First-principles data

MgAl2Se4 (space group I-42m), ε_biax = +3% in the (001) plane, all other strains zero by DFT (LDA) (remark: without LO-TO splitting) -> highest-frequency Γ mode without LO–TO splitting 394 cm-1
TaV2CN2 (space group Cm) by DFT (PBEsol) (remark: without LO-TO splitting) -> highest-frequency Γ mode without LO–TO splitting 745 cm-1
ZrSe (space group P4/nmm) by PET-OMAD-S (machine-learned potential) (remark: without LO-TO splitting) -> highest-frequency Γ mode without LO–TO splitting 213 cm-1
Sr2OI2 (space group Ibam) by DFT (PBEsol) (remark: without LO-TO splitting) -> highest-frequency Γ mode without LO–TO splitting 449 cm-1
Cu2ZnI4 (space group I-42m) by PET-MAD-S 1.6 (machine-learned potential) (remark: without LO-TO splitting) -> highest-frequency Γ mode without LO–TO splitting 177 cm-1
InAl2As3 (space group I-4m2) by DFT (PBEsol) (remark: without LO-TO splitting) -> highest-frequency Γ mode without LO–TO splitting 368 cm-1
Zn7S2Se3Te2 (space group R3m) by PET-MAD-S 1.6+D3(BJ) (machine-learned potential) (remark: without LO-TO splitting) -> highest-frequency Γ mode without LO–TO splitting 328 cm-1
Ta2V (space group P4/nmm) by DFT (PBEsol) (remark: without LO-TO splitting) -> highest-frequency Γ mode without LO–TO splitting 226 cm-1
PbSnS2 (space group P4/nmm) by DFT (PBEsol) (remark: without LO-TO splitting) -> highest-frequency Γ mode without LO–TO splitting 208 cm-1
RbLi2CuS2 (space group I4/mmm) by optB88-vdW (remark: without LO-TO splitting) -> highest-frequency Γ mode without LO–TO splitting 415 cm-1
Ba2Ag (space group P-3m1) by SOGGA (remark: without LO-TO splitting) -> highest-frequency Γ mode without LO–TO splitting 94 cm-1
Ba3MoO6 (space group C2/m), (010) biaxial strain, ε = +1% by DFT (r2SCAN) (remark: without LO-TO splitting) -> highest-frequency Γ mode without LO–TO splitting 753 cm-1
Pb3Sn2SeTe4 (space group I4mm), +1.2% [100] uniaxial strain by DFT (r2SCAN) (remark: without LO-TO splitting) -> highest-frequency Γ mode without LO–TO splitting 140 cm-1
Mg2SeTe (space group R-3m) by DFT (r2SCAN) (remark: without LO-TO splitting) -> highest-frequency Γ mode without LO–TO splitting 308 cm-1
Li3BiS4 (space group I-42m) by hybrid DFT (HSE06) (remark: without LO-TO splitting) -> highest-frequency Γ mode without LO–TO splitting 376 cm-1
MoSiC2 (space group R3m) by PET-MAD-S 1.6 (machine-learned potential) (remark: without LO-TO splitting) -> highest-frequency Γ mode without LO–TO splitting 766 cm-1
tetragonal KNbO3, +2% uniaxial deformation along [001], cell otherwise fixed by SevenNet-l3i5 (machine-learned potential) (remark: without LO-TO splitting) -> highest-frequency Γ mode without LO–TO splitting 661 cm-1 [measured: unstrained KNbO3 (orthorhombic perovskite, Amm2): highest zone-centre phonon 600 cm⁻¹ (ceramic, 300 K, Raman)]
Pt4AgTiCu4 (space group Pmmm), at 10 GPa by DFT (PBEsol) (remark: without LO-TO splitting) -> highest-frequency Γ mode without LO–TO splitting 290 cm-1
Ba2SrTe3 (space group P-3m1) by DFT (PBEsol) (remark: without LO-TO splitting) -> highest-frequency Γ mode without LO–TO splitting 141 cm-1
CdIn5 (space group P4/mmm) by PET-OMAD-S (machine-learned potential) (remark: without LO-TO splitting) -> highest-frequency Γ mode without LO–TO splitting 112 cm-1
YRu2Ge2 (space group I4/mmm) by MACE-MPA-0 (machine-learned potential) (remark: without LO-TO splitting) -> highest-frequency Γ mode without LO–TO splitting 268 cm-1
Na2CdSiSe4 (space group I-42m) by DFT (PBEsol) (remark: without LO-TO splitting) -> highest-frequency Γ mode without LO–TO splitting 396 cm-1
KAu2PSe4 (space group I222), at 3 GPa by DFT (PBEsol) (remark: without LO-TO splitting) -> highest-frequency Γ mode without LO–TO splitting 415 cm-1
zircon-type BiVO4 by DFT (PBEsol) (remark: without LO-TO splitting) -> highest-frequency Γ mode without LO–TO splitting 862 cm-1 [measured: highest zone-centre phonon 858 cm⁻¹ (Raman)]